Simulation summary

HSE predicts that a Ga_In center in bismuth indate (BiInO3) (R3c) (1 in 8) has a theoretical widest gap near the Fermi level of 4.311 eV and a theoretical gap between filled and empty levels of 4.311 eV. HSE gives an In_Ni center in barium nickelate (BaNiO3) (P6_3mc) (1 in 6) a theoretical widest gap near the Fermi level of 3.193 eV and a theoretical gap between filled and empty levels of 0.000 eV. HSE predicts that a neutral V_Cd center (site 2 of 3) in ordered Mg0.375Cd0.5Zn0.125O (Pmm2) (32-atom cell) has a theoretical widest gap near the Fermi level of 1.194 eV, a theoretical gap between filled and empty levels of 0.000 eV, a net spin moment of the cell of 2 μB and a largest spin moment on one atom of 0.320 μB. DSH predicts that a neutral V_In center in indium tin molybdenum oxide (In2SnMoO8) (Cmmm) (24-atom cell) (remark: doubtful) has a theoretical widest gap near the Fermi level of 2.592 eV. HISS gives a neutral Tl vacancy in LiScTl2F6 (Fm-3m) (40-atom cell) a theoretical widest gap near the Fermi level of 5.815 eV, a theoretical gap between filled and empty levels of 0.000 eV and a largest spin moment on one atom of 0.130 μB. As measured, Ba2BiNbO6 (double perovskite, R-3) has a band gap of 2.8 eV (film, 300 K, UV-vis-NIR absorption). GW (G0W0@r2SCAN) gives Ba2BiNbO6 (R3) a theoretical widest gap near the Fermi level of 4.097 eV and a theoretical gap between filled and empty levels of 4.097 eV. Measurements on Zn2SiO4 (R-3) find a band gap of 5.4 eV (willemite). HSE predicts that zinc silicate (Zn2SiO4) (R-3) has a theoretical widest gap near the Fermi level of 4.780 eV and a theoretical gap between filled and empty levels of 4.780 eV. GGA-PBEsol gives a Tl_In center (site 2 of 2) in calcium indium titanium oxide (CaIn2TiO6) (R3) (1 in 14) a theoretical widest gap near the Fermi level of 2.369 eV and a theoretical gap between filled and empty levels of 2.369 eV. In the lab, undoped Ca2CdAs2 (Cmc21) shows a band gap of 1.0 eV (UV/vis absorption). HSE gives a neutral V_As center (6-fold site) in calcium cadmium arsenide (Ca2CdAs2) (Cmc2_1) (30-atom cell) a theoretical widest gap near the Fermi level of 1.146 eV and a theoretical gap between filled and empty levels of 0.000 eV. Experimentally, undoped ZnSiP2 (I-42d) has a band gap of 2.13 eV (77 K, pseudodirect, possibly indirect or defect-related; E perpendicular to c, absorption). HSE predicts that a Hg_Zn center in chalcopyrite zinc silicon phosphide (I-42d) (1 in 10) has a theoretical widest gap near the Fermi level of 2.011 eV and a theoretical gap between filled and empty levels of 2.011 eV. r²SCAN predicts that a Cd_Li center in lithium calcium antimonide (LiCaSb) (Pnma) (1 in 8) (remark: doubtful) has a theoretical widest gap near the Fermi level of 0.331 eV. Experiment gives undoped MgCu2SiS4 (Pmn21) a band gap of 3.2 eV (powder, UV/Vis/NIR diffuse reflectance). r2SCAN+SOC gives Ga substituting for Si in MgCu2SiS4 (I-42m) (1 in 4) a theoretical widest gap near the Fermi level of 2.085 eV and a theoretical gap between filled and empty levels of 0.000 eV.